Computed values

* orthorhombic SrCdS2O8 in #38: LDA m_e* 0.53 mₑ
* rh-indium oxide: LAK m_e* 0.19 mₑ; vs expt.: In2O3 (Ia-3): electron mass 0.3 m_e (crystalline)
* monoclinic Ge2SiN4 in #11, -3% equibiaxial strain in (001): PBE m_e* 0.35 mₑ
* orthorhombic TaSbO5 in #26: PBEsol (remark: doubtful: the gap is so narrow that the bands may be inverted) m_e* 0.52 mₑ
* Sn3S4Se2, 2D slab, in-plane uniaxial ε = +1.5%, ⊥ shortest lattice translation: GLLB-SC m_e* 0.39 mₑ
* cubic strontium zirconate: PBE m_e* 0.51 mₑ
* AgAsO3 in R3m: PBE (remark: doubtful: it relaxed to a cell whose proportions differ from the given one's by over 8%) m_e* 0.37 mₑ
* tetragonal BaCaSn2O6 in #123: PBEsol m_e* 0.14 mₑ
* rhombohedral KNaSb2O6 in #146: PBE m_e* 0.42 mₑ
* CuScSiO4 in I212121, at 3 GPa: r2SCAN m_e* 0.67 mₑ
* monoclinic ScGa2In3N6 in #12, [001] axis strained uniaxially by +2%: r2SCAN m_e* 0.15 mₑ
* rhombohedral Zn2HfSnO6 in #146: PBE m_e* 0.28 mₑ
* tetragonal Si2CGe in #122, +1% equibiaxial strain in (001): PBEsol (remark: doubtful: the gap is so narrow that the bands may be inverted) m_e* 0.24 mₑ
* monoclinic GeSi5N8 in #6, +1.6% equibiaxial strain in (010): LDA m_e* 0.77 mₑ
* InGaP2 in R3m, -2% biaxial strain in the (0001) plane: PBE m_e* 0.07 mₑ; vs expt.: InGaP2 (alloy, F-43m): electron mass 0.092 m_e (film, optically detected cyclotron resonance)
* HfSeS in P-3m1, +3% biaxial strain in the (0001) plane: optB88-vdW m_e* 0.73 mₑ